Calculated properties

| crystal | space group | system | functional | remark | result | observed |
|---|---|---|---|---|---|---|
| Ba₃AgCdS₃F₃(101) slab | Pmmn, No. 59 | - | r2SCAN meta-GGA | - | specific surface energy 0.64 J/m^2 | - |
| Li₂MgSnSe₄ | Pmn2₁, No. 31 | - | r2SCAN+rVV10 | - | mass density 3.87 g/cc; E_hull (compound itself excluded from the hull) -8 meV per atom; atomisation energy per atom 3.50 eV per atom | Li2MgSnSe4 (orthorhombic): density 3.867 g/cm³ (calculated from X-ray cell) |
| Ta₂NbCdP₂S₂ | Pmn2₁, No. 31 | - | r2SCAN meta-GGA | - | weighted surface energy γ̄ (Wulff shape) 0.60 J/m^2; percentage of total facet area from the dominant form in the equilibrium morphology 72 %; degree of flatness of the equilibrium particle shape 5.2; elongation of the equilibrium crystal habit 1.03; particle sphericity from the Wulff construction 0.61; nanoparticle formation energy (size 5 nm) -0.858 eV per atom | - |
| Hf₄InN | P2/m, No. 10 | - | r2SCAN meta-GGA | - | mass density 12.45 g/cc; E_hull (compound itself excluded from the hull) 70 meV per atom; atomisation energy per atom 6.18 eV per atom; density of states at the Fermi energy 0.42 per eV per atom | - |
| ScNbCoAl₃ | P6₃mc, No. 186 | - | r2SCAN meta-GGA | - | enthalpy of formation -0.44 eV per atom | - |
| TaW2MoTcO15 | P-1 | - | r2SCAN meta-GGA | - | mass density 5.80 g/cc; E_hull (compound itself excluded from the hull) 21 meV per atom; atomisation energy per atom 6.09 eV per atom | - |
| SrNd₂Os₃Si₉ | Cm, No. 8 | - | r2SCAN meta-GGA | - | mass density 7.35 g/cc; E_hull (compound itself excluded from the hull) 52 meV per atom; density of states at the Fermi energy 0.35 per eV per atom | - |
| HfCo2 | P63/mmc | - | r2SCAN meta-GGA | - | net magnetization 0.76 μ_B/atom | - |
| ordered Mg₀.₇₅Zn₀.₂₅O | I4̄3m, No. 217 | - | r2SCAN meta-GGA | - | net magnetization 0.00 μ_B/atom | - |
| ordered Ba₀.₇₅Sr₀.₂₅O₂ | R3̄, No. 148 | - | HSE06 hybrid DFT | - | theoretical smallest direct band-gap energy Eg,dir 4.26 eV | - |
| Ba₄Nb₂O₉ | P2/c, No. 13 | - | MS2 | - | theoretical bandgap energy 3.99 eV | - |
| KTa₁₂N₁₆ | P3̄m1, No. 164 | - | r2SCAN meta-GGA | - | net magnetization 0.00 μ_B/atom | - |
| CuGeAsTe(0001) slab | P3̄m1, No. 164 | - | the study of adsorption in HSE06+D4 (starting from r2SCAN+rVV10's structures) | - | COOH adsorption energy (HSE06+D4) -0.62 eV; HCOO adsorption energy (HSE06+D4) -0.26 eV; ΔEad(COOH) − ΔEad(HCOO) from D4-corrected HSE06 -0.36 eV | - |
| Al3SbTe3 | R3m | - | r2SCAN meta-GGA | - | r2SCAN electronic dielectric constant 8.64 | - |
| Hg₂Hf₂Zr₂N₃(0001) slab | P3̄m1, No. 164 | - | r2SCAN meta-GGA | - | specific surface energy 0.82 J/m^2 | - |
| Cu₃AsS₄ | P4̄3m, No. 215 | no spin | HSE06 hybrid DFT | - | enthalpy of formation -0.12 eV per atom | Cu3AsS4 (Pmn21): formation enthalpy -172.2 kJ/mol (powder, 298 K, EMF) |
| Y₂BiGaO₇ | P1̄, No. 2 | - | r2SCAN meta-GGA | - | V/N 13.1 Å^3/atom | - |
| PtIn | C2/m | (10-1) surface | r2SCAN meta-GGA | - | specific surface energy 1.19 J/m^2 | - |
| Co₂Sn₁₃ | P1̄, No. 2 | - | r2SCAN meta-GGA | - | V/N 25.9 Å^3/atom | - |
| Al2SnO4 | Ama2 | (100) surface | r2SCAN meta-GGA | - | ionization energy 6.73 eV | - |
| CsCdThPSe₂ | Cmcm, No. 63 | - | r2SCAN+rVV10 | - | bulk modulus 30 GPa | - |
| Na₃LuY₂(P₂S₆)₃ | P1, No. 1 | - | DD-r2SCANH with spin-orbit coupling | - | theoretical bandgap energy 4.27 eV | - |
| Na₃ScCl₆ | C2/m, No. 12 | no spin | r2SCAN+rVV10 | - | mass density 2.27 g/cc; atomisation energy per atom 3.82 eV per atom | - |
| CdF₂·2H₂O | P4₂/nmc, No. 137 | - | r2SCAN+rVV10 | - | V/N 9.0 Å^3/atom | - |
| Ba₃₁CaTi₇SiN₃₂(010) slab | P1, No. 1 | - | r2SCAN meta-GGA | - | specific surface energy 0.62 J/m^2 | - |
| Hf₁₂Re₃Os₆Ag₅ | Cmmm, No. 65 | - | r2SCAN meta-GGA | - | modulus of elasticity in shear 90 GPa; E 234 GPa | - |
| Zr2NiPdSn2 | P-4m2 | - | r2SCAN meta-GGA | - | bulk modulus 130 GPa | - |
| AcTaO4 | Pnma | - | HSE06 hybrid DFT | - | theoretical smallest direct band-gap energy Eg,dir 4.99 eV; mass density 8.96 g/cc; E_hull (compound itself excluded from the hull) 8 meV per atom | - |
| Na₆Sn₂(BO₃)₄(SO₄) | Fd3̄, No. 203 | (311)-oriented surface | r2SCAN meta-GGA | may be polar | specific surface energy 0.98 J/m^2 | - |
| UCoC | P4₂/mmc, No. 131 | - | r2SCAN meta-GGA | - | theoretical bandgap energy 0.00 eV | - |
| Bi₂OF₄ | Cmcm, No. 63 | - | r2SCAN meta-GGA | - | theoretical bandgap energy 3.23 eV | - |
| La₃InTe₂ | Cmcm, No. 63 | - | r2SCAN+rVV10 | - | mass density 6.49 g/cc; E_hull (compound itself excluded from the hull) 15 meV per atom; atomisation energy per atom 4.81 eV per atom; density of states at the Fermi energy 0.70 per eV per atom | - |